Crystal  Symmetry  Case  Theory  Remark  Result  experimental value
PdSiS3  C2/m  (401) surface  r2SCAN+rVV10  -  E_surf 0.2 J m-2  -
CsGaS₃  P2₁/c, No. 14  -  r2SCAN meta-GGA  -  total (electronic + ionic) dielectric constant ε_0 for screening of a point charge 8.1  -
SrMg5P4  P-3m1  -  r2SCAN meta-GGA  -  net magnetization 0.0 Bohr magnetons per atom  -
AuCu3-type LaPb₃  -  -  r2SCAN meta-GGA  -  crystal density 10.43 g/cm^3; energy relative to competing phases -18 meV/atom; E_coh 3.65 eV per atom; total DOS at the Fermi energy 0.74 per eV per atom  -
Ga₁₆Al₁₆As₃₁P  Fmm2, No. 42  -  r2SCANh  -  theoretical VBM–CBM gap 2.0 eV  -
ErPd₃Zn₂  P3̄m1, No. 164  (0001) slab  r2SCAN meta-GGA  -  E_surf 1.3 J m-2  -
Al3O3N  R-3m  -  an optimally tuned hybrid (PBE-based)  -  theoretical difference between the minimum direct gap and the fundamental gap with the optimally tuned hybrid functional 0.00 eV; tuned fraction of short-range exact exchange 33.8 %; quadratic spread of the Wannier function used to tune the functional 1.18 Å²  -
NbSn  Pnma, No. 62  -  r2SCAN meta-GGA  -  formation energy per atom 0.1 eV per atom  -
MoCoP₂  P6₃/mmc, No. 194  -  r2SCAN meta-GGA  -  average volume per atom 13 A^3/atom  -
La2S3  Pnma  -  r2SCAN meta-GGA  -  crystal density 4.92 g/cm^3; energy relative to competing phases -63 meV/atom; E_coh 5.85 eV per atom  density 4.93 g/cm³ (type A); La2S3 (phase not stated): cohesive energy 683.6 kcal/mol, or 5.9288 eV per atom
Li₂HfWO₆  Pc, No. 7  -  r2SCAN meta-GGA  -  net magnetization 0.0 Bohr magnetons per atom  -
Cu₂₃Ag₁₇  P1, No. 1  Sᵢ center  r2SCAN meta-GGA  -  E_bind (single S interstitial) -0.30 eV; partial atomic volume of a single added S atom 22.9 Å3; ΔM_tot of the cell on adding one S atom 0.00 μB  -
zinc gallate spinel  -  -  r2SCAN meta-GGA  -  average volume per atom 10 A^3/atom  -
Sm₂(CN₂)₃  C2/m, No. 12  -  r2SCAN+rVV10  -  ε_STH − ε_VBM 0.92 eV; self-trapping energy for holes 0.37 eV  -
Gd₃Y₁₃O₂₄  P1, No. 1  Mgᵢ center  r2SCAN meta-GGA  -  E_bind (single Mg interstitial) -3.49 eV; voltage for inserting one magnesium atom -1.75 V; partial atomic volume of a single added Mg atom 14.4 Å3; ΔM_tot of the cell on adding one Mg atom 0.00 μB  -
ordered Mg₀.₂Cd₀.₈Te  I4̄m2, No. 119  -  DD-RSH-CAM with spin-orbit coupling  -  theoretical VBM–CBM gap 2.0 eV  -
Mg₂RhIn₅  Cmcm, No. 63  (001) slab  RPBE  -  RPBE-calculated hydrogen adsorption energy ΔE_H* 0.48 eV; ΔE_ads(OH) at the RPBE level -0.13 eV; ΔE(*H) − ΔE(*OH) (GGA-RPBE) 0.62 eV  -
Fe₂Al₃  I4/mmm, No. 139  Va_Fe⁰ center  r2SCAN meta-GGA  -  change in total cell magnetization due to one vacancy 2.3 μB  -
lanthanum zirconate  Fd3̄m, No. 227  -  r2SCAN+rVV10  -  formation energy per atom -3.9 eV per atom  formation enthalpy -4102 kJ/mol (powder, 298 K, high-temperature oxide melt drop solution calorimetry)
HfTi3O8  P-1  (11-2) surface  r2SCAN+rVV10  -  E_surf 1.3 J m-2  -
Sr₃Ga₂O₆  P1, No. 1  -  r2SCAN meta-GGA  -  bulk elastic modulus 85 GPa  -
Ba₃Ag₂S₄  C2/m, No. 12  -  DD-r2SCANH with spin-orbit coupling  -  bandgap difference (lowest direct − fundamental, DD-r2SCANH) 0.00 eV  -
Ca16TiGe15N32  I-4  (110) surface  r2SCAN meta-GGA  -  E_surf 1.4 J m-2  -
La₂PbTe  P4/mmm, No. 123  -  r2SCAN+rVV10  -  crystal density 7.28 g/cm^3; energy relative to competing phases -8 meV/atom; E_coh 4.89 eV per atom; total DOS at the Fermi energy 0.28 per eV per atom  -
BaBe(PO₄)F  Cc, No. 9  -  r2SCAN meta-GGA  -  formation energy per atom -3.2 eV per atom  -
Ba5In5O12  P-1  -  r2SCAN meta-GGA  -  bulk elastic modulus 100 GPa  -
KNaPrNbO₅  P4/nmm, No. 129  -  HSE06 hybrid DFT  4f levels left out  theoretical lowest direct bandgap 4.82 eV; theoretical E_g (with SOC) 4.82 eV  -
CuBe₃S₄  I4̄2m, No. 121  -  r2SCAN meta-GGA  -  max. atomic moment 0.29 μB; magnetisation μ_0M 0.00 T; magnitude of the spin polarisation of the Fermi-level density of states 0.00 %; energetic preference for ferromagnetism over the lowest-lying alternative ordering -8 meV per magnetic atom  -
Al₂Si₄O₁₀(O₂)  P1̄, No. 2  -  DD-RSH-CAM  -  theoretical E_g^dir − E_g (DD-RSH-CAM) 0.00 eV  -
Ca₄Pd₄Si₃  C2/c, No. 15  Va_Ca⁰ center  r2SCAN meta-GGA  -  change in total cell magnetization due to one vacancy 0.00 μB  -
Zr8C3N4  C2/m  neutral N vacancy, N-rich  r2SCAN meta-GGA  -  energy of formation 3.5 eV  -
AgCdInPo₃  Cm, No. 8  (100) slab  r2SCAN meta-GGA  -  E_surf 0.3 J m-2  -